Simulation summary

formula	space group	system	method	remark	result	experimental value
MnAu2(001) surface	I4/mmm, no. 139	t_film = 12.9 Å	DFT-PBE	-	density of states within about 0.2 eV of the Fermi energy 0.499 states/eV per atom; spin polarization P close to the Fermi level -44.39 %; highest spin moment of any atom 3.872 Bohr magnetons	-
Sn2S3Se(110) surface	Imm2, no. 44	t_film = 15.7 Å	PBE+D3(BJ)	-	valence band maximum below the vacuum level 5.83 eV	-
HfWN2	P-6m2	-	DFT-PBE	-	density of states within about 0.2 eV of the Fermi energy 0.290 states/eV per atom; mean carrier speed at the Fermi energy 2.657 10⁵ m/s; G_Hill 153.4 GPa; polycrystalline Young's modulus (Hill) 391.7 GPa; single-crystal elastic constant C11 542.9 GPa; single-crystal elastic constant C12 194.7 GPa	-
Cu3Sn	-	(0001) film, about 8 Å thick	DFT-PBE	-	calculated Eg 0.00 eV	-
15R-SiC	R3m, no. 160	neutral native C interstitial, C-rich environment, 40 atoms per supercell	DFT-PBE	doubtful: it includes the strain energy of another functional's geometry	E_f 6.78 eV	-
CuAu-ordered AlGaAs2	-	-	DFT-PBE	-	mass per unit volume 4.336 g/cm3; mean NN distance 2.482 Å; mean separation ⟨d⟩ between aluminum and its 4 closest neighbors 2.479 Å; mean separation ⟨d⟩ between gallium and its 4 closest neighbors 2.490 Å	-
zincblende MgSe(110) surface	F-43m, no. 216	t_film = 8.4 Å	PBE+D3(BJ)+SOC	-	E_vac − E_CBM 3.44 eV	-
MnFe2Ni5	Cmmm, no. 65	-	SevenNet-l3i5 (machine-learned potential)	-	ΔHf -0.06 eV/atom	-
cattierite (CoS2)	-	(001) slab, t_film = 5.4 Å	DFT-PBEsol	-	highest spin moment of any atom 0.763 Bohr magnetons	-
Si2CGe(11-20) surface	P3m1, no. 156	t_film = 8.6 Å	DFT-PBEsol	-	work function Φ 4.51 eV	-
wurtzite InP	P63mc, no. 186	-	DFT-HSE06	-	calculated Eg (direct) 1.568 eV	InP (P63mc): band gap 1.42 eV (nanostructure, 300 K, photoluminescence)
TiTaGe2Si2	F222, no. 22	-	DFT-r2SCAN	-	volume per atom 15.1 A^3/atom	-
Si3Ge3N8	Pm	-	DFT-PBE	doubtful: it includes the strain energy of another functional's geometry	ΔHf -0.54 eV/atom	-
phenacite-type Ge3N4	-	neutral native Ge interstitial, Ge-rich environment, 28 atoms per supercell	DFT-PBEsol	-	E_f 4.33 eV	-
WMoS2Se2	P-6m2, no. 187	substitutional Fe impurity at the Mo site, 1-in-4 replacement	LDA+U	doubtful: the moment doesn't fit the electron count, so bands are partly filled on this k-mesh	net μ_spin per cell 2.909 Bohr magnetons; highest spin moment of any atom 3.300 Bohr magnetons	-
HfCl4	P2/c, no. 13	-	DFT-HSE06	-	calculated Eg 5.24 eV	-
BiSbTe3	P21/m, no. 11	ultrathin sheet, 1-layer slab	PBE+D3(BJ)	-	ΔHf -0.08 eV/atom	-
Cd2STe	P3m1, no. 156	-	DFT (LDA)	-	cell parameter a 4.303 Å; c-axis length 7.081 Å; mass per unit volume 5.624 g/cm3; mean NN distance 2.573 Å; shortest interatomic distance d_min 2.495 Å	-
ZrTiC2	P4/mmm	(110) surface, 6.8 Å film	DFT-PBE	-	mean NN distance 2.203 Å; slab thickness between the outermost nuclei 4.592 Å; shortest interatomic distance d_min 2.102 Å	-
Pb4SeS3	Pm-3m, no. 221	-	DFT-PBE	-	volume per atom 27.9 A^3/atom	-
MgSnN2	P3m1	(11-20) surface, 8.6 Å film	vdW-DF2	-	valence band maximum below the vacuum level 5.25 eV	-
TaNbN2	Imm2	(010) surface, 7.2 Å film	DFT-HSE06	-	work function Φ 4.77 eV	-
BaSrCd2As4O14	P1	-	DFT (LDA)	doubtful: it includes the strain energy of another functional's geometry	excess enthalpy over a mechanical mixture of P-1 BaCdAs2O7 and P-1 SrCdAs2O7 4.636 meV per atom	-
Sb3In2(10-11) surface	P-3m1, no. 164	t_film = 7.1 Å	AM05	-	work function Φ 3.89 eV	-
SbSeI	Pnma, no. 62	-	PBEsol0	doubtful: the step to a band edge, which was taken from another method's bands, may not hold here	calculated Eg 2.27 eV	band gap 1.61 eV (SbSI type)
In5P2As3(11-20) surface	R3m, no. 160	t_film = 6.4 Å	DFT-PBEsol	-	E_vac − E_CBM 4.59 eV	-
HfSeTe	-	neutral missing Se atom in a sheet, in-plane strain εxx = εyy = +2%, 36 atoms per cell, elemental reference states	DFT-PBE	doubtful: it includes the strain energy of another functional's geometry	E_f 3.39 eV	-
GeBiSbTe4	R3m, no. 160	ultrathin sheet, 2 monolayers	rev-vdW-DF2	doubtful	work function Φ 5.37 eV	-
Ta2O5(010) surface	Cmmm, no. 65	t_film = 19.5 Å	DFT-PBEsol	-	E_vac − E_CBM 4.72 eV	Ta2O5 (phase not stated): electron affinity 3.3 eV
SiGe5C6	P31m, no. 157	substitutional N impurity at the C site (site 2 of 3), 1-in-18 replacement	DFT (LDA)	-	calculated maximum bandgap in the neighbourhood of the Fermi energy 2.024 eV; calculated energy of the lowest unoccupied state relative to the highest occupied state 0.000 eV	-
HfTi3N2(010) surface	Amm2, no. 38	t_film = 13.9 Å	DFT-PBE	-	work function Φ 3.33 eV	-
low cristobalite (SiO2)	-	(101) slab, t_film = 8.0 Å	MACE-MPA-0 (machine-learned potential)	-	E_surf 1.11 J/m^2	SiO2 (amorphous, fused silica): mean surface energy 0.3 J/m² (approximate, solid-vapour)